formula  symmetry  system  method  result  experiment
RuRhAl2  Pm, monoclinic  -  DFT (r2SCAN)  lattice parameter a 5.156 Å; b-axis lattice constant 4.210 Å; lattice constant c 7.291 Å; density 8.121 g cm⁻³; average distance from each atom to its closest neighbor 2.563 Å; angle β between the conventional lattice vectors a and c 90.01 degrees  -
Ni4SiGe3  Pm  -  DFT (PBE)  lattice parameter a 5.356 Å; b-axis lattice constant 3.442 Å; lattice constant c 5.801 Å; density 7.466 g cm⁻³; average distance from each atom to its closest neighbor 2.338 Å; angle β between the conventional lattice vectors a and c 90.00 degrees  -
SrAl2B2O7  R32, rhombohedral  -  DFT (r2SCAN)  lattice parameter a 4.910 Å; lattice constant c 24.09 Å; density 2.726 g cm⁻³; average distance from each atom to its closest neighbor 1.548 Å  a = 4.904, c = 23.935 Å (diffraction)
ReSTe  R3m, rhombohedral  -  PBE+D3(BJ)  lattice parameter a 3.229 Å; lattice constant c 19.62 Å; density 9.728 g cm⁻³; average distance from each atom to its closest neighbor 2.497 Å; d_min(S–first shell) 2.353 Å; distance from sulfur to the furthest atom in its first coordination sphere 2.353 Å  -
Ca2MgPdZn  Imm2, orthorhombic  -  DFT (PBEsol)  lattice parameter a 4.354 Å; b-axis lattice constant 8.885 Å; lattice constant c 6.013 Å; density 3.944 g cm⁻³; average distance from each atom to its closest neighbor 2.817 Å  -
Pt2BeGa  Fm-3m, cubic  -  DFT (PBEsol)  lattice parameter a 5.943 Å; density 14.84 g cm⁻³; average distance from each atom to its closest neighbor 2.573 Å  -
RuIn3  P42/mnm, tetragonal  -1.5% uniaxial strain along [110]  DFT (PBE)  lattice parameter a 7.041 Å; lattice constant c 7.424 Å; density 8.042 g cm⁻³; average distance from each atom to its closest neighbor 2.687 Å; d_min(Ru–first shell) 2.648 Å; distance from ruthenium to the furthest atom in its first coordination sphere 3.103 Å  unstrained RuIn3 (P42/mnm): a = 7.003, c = 7.247 Å (diffraction)
cubic BaTiO3  Pm-3m, cubic  -  DFT (PBEsol)  lattice parameter a 3.984 Å; density 6.122 g cm⁻³; average distance from each atom to its closest neighbor 2.157 Å  a = 4.012 Å (perovskite), density = 6.017 g/cm³ (cubic, above 393 K)
LiCoOS  R3m, rhombohedral  at 8 GPa  DFT (PBEsol)  lattice parameter a 3.014 Å; lattice constant c 15.48 Å; density 4.661 g cm⁻³; average distance from each atom to its closest neighbor 2.007 Å; mean bond length between the Co site and its 6 nearest neighbours 2.080 Å  -
hexagonal Ge2Sb2Te5  P-3m1, trigonal  -1% uniaxial strain along [1-100]  rev-vdW-DF2  lattice parameter a 4.248 Å; lattice constant c 17.19 Å; density 6.310 g cm⁻³; average distance from each atom to its closest neighbor 2.990 Å; d_min(Ge–first shell) 2.974 Å; distance from germanium to the furthest atom in its first coordination sphere 3.008 Å  unstrained Ge2Sb2Te5 (P-3m1): a = 4.25, c = 17.27 Å (selected-area electron diffraction); unstrained Ge2Sb2Te5 (trigonal, P-3m1): density = 6.35 g/cm³ (single crystal, X-ray density)
TaVSn2S6TeSe  P3m1, trigonal  +2.4% biaxial strain in the (0001) plane  rVV10  lattice parameter a 3.714 Å; lattice constant c 23.94 Å; density 5.040 g cm⁻³; average distance from each atom to its closest neighbor 2.590 Å; d_min(S–first shell) 2.386 Å; distance from sulfur to the furthest atom in its first coordination sphere 2.621 Å  -
GeScSbSe4  I-4m2, tetragonal  +2.4% uniaxial strain along [001]  DFT (PBEsol)  lattice parameter a 5.545 Å; lattice constant c 11.21 Å; density 5.351 g cm⁻³; average distance from each atom to its closest neighbor 2.735 Å; d_min(Ge–first shell) 2.773 Å; distance from germanium to the furthest atom in its first coordination sphere 2.918 Å  -